r²SCAN+rVV10 predicts that Cu3CsSe2 (C2/m) has a volumetric mass density of 6.31 g/cm³, an E_compound − E_competing phases of 30 meV per atom and a cohesive energy Ec of 3.62 eV atom⁻¹.

PBE gives MnSrF4 (Cmc21) a theoretical smallest direct gap of 2.44 eV.

r²SCAN predicts that Cs2CrSe2 (Immm) has a magnetization M of 0.0 Bohr magnetons per atom.

r²SCAN predicts that GaMnTi2 (P4/mmm) has an average volume per atom of 14 Å³ per atom.

PBE predicts that TiSc2NiO6 (R3) has an enthalpy of formation of -2.8 eV atom⁻¹.

PBEsol predicts that La2SeS2 (P-3m1) (compare: structure) has a volume V from the PBE functional revised for solids (PBEsol) of 26.89 Å³ per atom and an energy of formation ΔEf (GGA-PBEsol) of -2.150 eV atom⁻¹.

r²SCAN predicts that Al4Zr5 (P63/mcm) has a volumetric mass density of 5.24 g/cm³, an E_compound − E_competing phases of 64 meV per atom, a cohesive energy Ec of 5.21 eV atom⁻¹ and an electronic density of states at the Fermi level N(EF) of 0.68 per eV per atom.

HSE06 predicts that MoLiRbO4 (Cc) has a theoretical E_gap of 6.1 eV.

r²SCAN gives Li3AlP2 (Cmce) an electronic contribution to the dielectric constant from r2SCAN of 6.29.

r²SCAN+rVV10 predicts that népouite (Ni3Si2O9H4) (P31m) (remark: the magnetic order is undecided) has a magnetization M of 0.3 Bohr magnetons per atom.

r²SCAN+rVV10 gives PbAgBr3 (R-3) a magnetization M of 0.0 Bohr magnetons per atom.

In experiments on FeLiO2 (cubic, Fm-3m), the density is 4.368 g/cm³ (single crystal). r²SCAN+U predicts that FeLiO2 (R-3m) has a volumetric mass density of 4.78 g/cm³.

r²SCAN+rVV10 gives O3-TiNaO2 (remark: the magnetic order is undecided) a largest atomic magnetic moment of 0.66 Bohr magnetons, a Js of 0.00 T, an absolute value of the spin polarization at EF of 0.0 % and an energy gain of the FM state over the most stable alternative spin configuration of -2 meV per magnetic atom.

PBE gives LiBaLaTe3 (Cmcm) a magnetization M of 0.0 Bohr magnetons per atom.

HSE06 predicts that CsSbI6 (C2/c) has a theoretical smallest direct gap of 0.95 eV.

r²SCAN gives Hf2TaBe3 (P63/mmc) an average volume per atom of 15 Å³ per atom.

PBE predicts that LuSF (R-3m) has a shear modulus G of 39 GPa and a tensile modulus of 101 GPa.

r²SCAN predicts that CaHgZrF6 (F-43m) has an average volume per atom of 18 Å³ per atom.

r²SCAN gives Rh2ThSi (Cmcm) an enthalpy of formation of -1.1 eV atom⁻¹.

PBE predicts that Cu2HgO4 (I41/a) has a theoretical E_gap of 0.2 eV.

r²SCAN+rVV10 gives BaHPO4·H2O (P1) an average volume per atom of 11 Å³ per atom.

PBE predicts that MoHfO5 (C2/c) has an enthalpy of formation of -2.6 eV atom⁻¹.

In experiments on Sn6Mn6Zr (P6/mmm), the ordered moment is 2.11 μB (powder, for Mn, 2 K, neutron diffraction). PBE predicts that Sn6Mn6Zr (P6/mmm) has a largest atomic magnetic moment of 2.36 Bohr magnetons, a Js of 0.00 T, an absolute value of the spin polarization at EF of 0.0 % and an energy gain of the FM state over the most stable alternative spin configuration of -9 meV per magnetic atom.

GW (G0W0@r²SCAN) gives Zn2TlLiS4 (I-4) (start: r²SCAN) a theoretical E_gap of 2.5 eV.

r²SCAN gives Sn2Ga4Mn6Sc (P6/mmm) a magnetization M of 0.0 Bohr magnetons per atom.

r²SCAN+rVV10 gives SbOCl (P4/nmm) a magnetization M of 0.0 Bohr magnetons per atom.

PBEsol against the same mixture gives AlOF (Pmmn) (compare: mixture) a formation energy with respect to competing phases (PBEsol) of 52 meV per atom.

r²SCAN+rVV10 gives SnIn2BaS6 (P1) a volumetric mass density of 4.26 g/cm³ and a cohesive energy Ec of 3.97 eV atom⁻¹.

r²SCAN predicts that CuKF6 (R-3) has a theoretical E_gap of 1.2 eV.

HSE06 gives Th2N2Te (I4/mmm) a magnetization M of 0.0 Bohr magnetons per atom.

r²SCAN predicts that Be8Co17Nb4Si11 (R3m) has a theoretical E_gap of 0.0 eV.

r²SCAN gives In2LiF7 (Aem2) an enthalpy of formation of -2.9 eV atom⁻¹.